First-principles data

- FeTlO₃ (R-3c, #167), AFM stacking of FM (0001) layers: GGA-PBE maximum site-projected spin moment 3.767 μB
- kagome LuMn6Sn6 (P6/mmm), -1% biaxial strain in the (0001) plane: WC DOS near EF (about ±0.4 eV) 0.563 states/eV per atom, spin polarization ratio near the Fermi energy -15.90 %, maximum site-projected spin moment 2.312 μB [measured: unstrained LuMn6Sn6 (P6/mmm): ordered moment 2.14 μB (for Mn, 2 K, neutron diffraction)]
- NbMo₂TiSi₄ (Pmm2, #25): SCAN DOS near EF (about ±0.2 eV) 0.470 states/eV per atom
- GaInS₂ (P-6m2, #187), ε_biax = +2.25% in the (0001) plane, all other strains zero: HSE06@PBE calculated energy band gap 1.42 eV
- SnZn₂GeO₆ (C2/m, #12), ε_[001] = +2%, uniaxial: GGA-PBE calculated Eg^dir 1.449 eV
- CaPbF₄ (R-3m, #166): GGA-PBE (remark: doubtful) conduction-band effective mass 0.89 m_e
- α-Co, ε_biax = +1.6% in the (0001) plane, all other strains zero: r²SCAN wavenumber of the lowest-lying optical phonon at the Brillouin zone centre (negative if imaginary) -327.9 cm⁻¹
- MoNbSe4 (P-6m2), at 8 GPa: GFN1-xTB (tight binding) V/N 16.8 Å³/atom
- lonsdaleite Ge, under biaxial strain of +1.2% in the (0001) plane: Tersoff (force field) elastic strain energy 3.665 meV per atom, average in-plane normal stress (+ tensile, − compressive) 2.116 GPa
- Zn₂SnMgO₄ (P-42m, #111), at 12 GPa: rev-vdW-DF2 (remark: doubtful) direction-averaged hole mass mh (harmonic mean) 1.696 m_e
- NiBr₂ (R-3m, #166), under biaxial strain of +0.8% in the (0001) plane: PBE+D3(BJ) wavenumber of the lowest-lying optical phonon at the Brillouin zone centre (negative if imaginary) 103.1 cm⁻¹
- Sr2ZnN2 (I4/mmm): GGA-PBE calculated energy band gap 0.86 eV
- WTiHfN₃ (P3m1, #156): RPBE DOS near EF (about ±0.2 eV) 0.474 states/eV per atom
- ω-Ta (P6/mmm): GGA-PBEsol (remark: without LO-TO splitting) maximum zone-center phonon frequency (no LO-TO splitting) 151 cm⁻¹
- Zn₃PAs (Cmme, #67): PET-MAD-S 1.6 (machine-learned potential) bulk modulus K 73 GPa
- beta-PbF₂: GGA-PBEsol V/N 17.0 Å³/atom [measured: volume 18.02 Å³/atom (diffraction)]
- RuCoGeSi (Pmm2, #25), with the lattice vectors of CoNiGeSi: GGA-PBEsol mean nearest-neighbor separation 2.316 angstrom, mean bond length between the Ru site and its 12 nearest neighbours 2.608 angstrom
- RbK₃SeO₄ (R3m, #160): MACE-MPA-0 (machine-learned potential) wavenumber of the lowest-lying optical phonon at the Brillouin zone centre (negative if imaginary) 29.11 cm⁻¹
- ScNbO4 (Cmmm): GGA-PBE unit-cell parameter a 6.703 angstrom, unit cell dimension b 6.919 angstrom, length of lattice vector c 3.134 angstrom, mass per unit volume 4.612 g/cm^3, mean nearest-neighbor separation 2.009 angstrom, d_min(Sc–first shell) 2.091 angstrom
- GeSi₄C₅ (Imm2, #44): r²SCAN (remark: doubtful) conduction-band effective mass 0.29 m_e
- Li₃AsO₄ (I4/mmm, #139): GGA-PBEsol conduction-band effective mass 0.98 m_e
- CdSc2Se4, sheet, on the lattice of MgSc2Se4: GGA-PBEsol CBM depth below vacuum 4.23 eV
- AlNbWN₃ (P-62m, #189): vdW-DF-cx DOS near EF (about ±0.4 eV) 0.281 states/eV per atom
- NbYMg₂O₆ (Cc, #9): MACE-MPA-0 (machine-learned potential) wavenumber of the lowest-lying optical phonon at the Brillouin zone centre (negative if imaginary) 94.62 cm⁻¹